Calculated properties

Sn2Ge2SPoTe2 (space group Fmm2), 1 + 1 superlattice by HSE (remark: doubtful: it includes the strain energy of another functional's geometry) → heat of formation -0.13 eV/atom
half-Heusler PdTmSb by GGA-PBEsol → ρ 9.544 g/cm3, mean nearest-neighbour (NN) spacing 2.821 Å, a-axis lattice constant 6.514 Å, average distance from Pd to its 8 nearest neighbors 2.821 Å; vs experiment: a = 6.473 Å (single crystal, 295 K, powder X-ray diffraction)
Al3CuSc2 (space group P3m1, #156) by revTPSS (remark: doubtful: it includes the strain energy of another functional's geometry) → heat of formation -0.41 eV/atom
ordered LiLuPdSi0.5Ge0.5 (space group R3m, #160), superlattice with 1/1 periodicity by r²SCAN → reciprocal of the direction-averaged inverse hole effective mass 0.210 m_0